We ran r2SCAN+rVV10 on SnMoSe4 in Cm (at 2 GPa) and found that its a-axis lattice constant is 11.97 Å, its length of lattice vector b is 3.490 Å, its cell parameter along the c axis is 6.526 Å, its ρ_calc is 6.589 g/cc, its average nearest-neighbor distance is 2.567 Å and its shortest Sn–neighbor distance in the first coordination shell is 2.740 Å. We ran r2SCAN meta-GGA on HfZr₂N in No. 71 (-0.75% biaxial strain in the (001) plane) and found that its maximum distance from Zr to its first-shell neighbors is 2.267 Å and its lattice strain perpendicular to the (001) planes is 0.471 %. We ran r2SCAN+D3(BJ) on C₁₄H₁₄N₄Se₆ in No. 2 and found that its ρ_calc is 2.794 g/cc, its average nearest-neighbor distance is 1.236 Å, its a-axis lattice constant is 3.102 Å, its length of lattice vector b is 9.751 Å, its cell parameter along the c axis is 14.19 Å and its average Se-site bond length (first coordination sphere) is 1.879 Å. We ran HSE06+D3 on C₈H₂Cl₄O₄ in No. 12 (at 6 GPa) and found that its cell volume per atom is 11.6 Å3/atom. We ran DFT (PBEsol) on MgCdZn₄Te₆ in No. 156 and found that its ΔH_f is -0.44 eV/atom. When Ca4Zn2N2BiSb in P4/mmm (+1.5% shear strain between [001] and [110]) is calculated with HSE06 hybrid DFT, the calculated VBM–CBM gap is 0.00 eV. When Pb₆Si₃C in No. 119 is calculated with PET-OMat-S (machine-learned potential), the lowest optical-branch frequency at the BZ center (negative for an imaginary mode) is -26.45 cm^-1. We ran DD-PBE0 on C₃₂H₃₄N₂O₂S₂ in No. 2 (at 1.5 GPa) and found that its calculated VBM–CBM gap is 1.90 eV. We ran r2SCAN meta-GGA on Co₅Al₃ in No. 156 (remark: doubtful) and found that its C44 is 53.89 GPa, its polycrystalline Poisson's ratio ν (Hill average) is 0.344, its longitudinal wave velocity of the polycrystalline aggregate is 5.923 km s⁻¹, its transverse elastic wave velocity in the polycrystal is 2.892 km s⁻¹ and its Debye characteristic temperature from elastic data is 421.3 K. We ran r2SCAN+D3(BJ) on CO₂ in No. 62 (remark: doubtful) and found that its a-axis lattice constant is 9.054 Å and its length of lattice vector b is 5.091 Å. When In₄Pd₆SnPb in No. 12 (+1% biaxial strain in the (100) plane, other dimensions held) is calculated with r2SCAN meta-GGA, the calculated VBM–CBM gap is 0.00 eV. In the lab, ZnSe (F-43m) shows a volume of 22.76 Å³/atom (diffraction). When zinc-blende ZnSe in F-43m is calculated with PET-MAD-S 1.6 (machine-learned potential), the cell volume per atom is 22.7 Å3/atom. When C₈H₁₂N₄ in No. 2 is calculated with PET-OMAD-S+D3(BJ) (machine-learned potential) (remark: without LO-TO splitting), the highest Γ-point phonon frequency is 3073 cm^-1. When ZnPb₄Te₂Se₃ in No. 8 is calculated with HSE06 hybrid DFT, the calculated minimum direct band gap is 1.441 eV. When VMo₃Se₅Te₃ in No. 156 is calculated with rVV10, the D(E) averaged from about 0.4 eV below to about 0.4 eV above E_F is 0.624 states/eV per atom, the electron spin polarization in an energy window around E_F is 6.42 % and the largest atomic spin magnetic moment is 0.840 μB. We ran TM on LaAu₂Li₂ in No. 139 (+1.6% biaxial strain in the (001) plane) and found that its calculated VBM–CBM gap is 0.00 eV. When TiCu3 in Pm-3m is calculated with EAM (force field), the compression modulus is 74 GPa. We ran SevenNet-0 (machine-learned potential) on Co₈Pt₃ in No. 12 and found that its ΔH_f is -0.06 eV/atom. When In2Zr2Se3S3 in Pm (+2% biaxial strain in the (001) plane) is calculated with r2SCAN meta-GGA (remark: doubtful), the energy relative to the unstrained structure is 4.561 meV atom⁻¹. When PbS (phase not stated) at ambient pressure is measured, the band gap is 0.41 eV (direct, bulk). When CsCl-type PbS (at 6 GPa) is calculated with r2SCAN+D3(BJ), the calculated VBM–CBM gap is 0.00 eV. When Sn₃Se₂Te in No. 164 is calculated with rev-vdW-DF2, the compression modulus is 48 GPa. We ran DFT (PBEsol) on Cd₅SnSTeSe₄ in No. 8 and found that its ρ_calc is 6.917 g/cc, its average nearest-neighbor distance is 2.763 Å, its a-axis lattice constant is 17.50 Å, its length of lattice vector b is 4.042 Å, its cell parameter along the c axis is 8.064 Å and its conventional unit cell angle β is 103.2 degrees. As measured, Fe2AlB2 (Cmmm) has an ordered moment of 1.19 μB (powder, for Fe, 2 K, saturation magnetization per Fe atom). When Fe2AlB2 in Cmmm is calculated with WC, the D(E) averaged from about 0.2 eV below to about 0.2 eV above E_F is 0.421 states/eV per atom, the electron spin polarization in an energy window around E_F is -10.82 % and the largest atomic spin magnetic moment is 1.317 μB. As measured, unstrained P (A17, Cmce) has a band gap of 0.3 eV. When A7 P in No. 166 (-2% biaxial strain in the (0001) plane) is calculated with HSE12s, the calculated VBM–CBM gap is 0.00 eV. We ran vdW-DF2 on ZnNiN in P4/mmm and found that its compression modulus is 119 GPa. When Ta4Ir5P5 in I-4 (at 6 GPa) is calculated with r2SCAN meta-GGA (remark: doubtful: two programs disagree under PBEsol), the m_h* (harmonic average over directions) is 2.203 m_0. We ran DD-PBE0 on Li₂O in No. 136 and found that its calculated minimum direct band gap is 6.658 eV. We ran DFT (PBEsol) on Mg₂HgZn₂Te₅ in No. 119 and found that its G_H is 15.79 GPa, its E_VRH is 42.15 GPa, its C11 is 68.51 GPa, its C12 is 22.76 GPa and its C13 is 35.83 GPa. When m-HfO₂ (+3% shear strain between [010] and [001]) is calculated with LMBJ (remark: doubtful), the m_h* (harmonic average over directions) is 2.634 m_0. We ran HSE06 hybrid DFT on La₅SeP₄ in No. 166 and found that its ΔH_f is -1.93 eV/atom. We ran rMS-RPBEl on Ni₂AgCuAl₆ in No. 156 and found that its D(E) averaged from about 0.2 eV below to about 0.2 eV above E_F is 0.202 states/eV per atom. When PbCdSn₂Se₄ in No. 74 is calculated with r2SCAN meta-GGA, the ΔH_f is -0.51 eV/atom.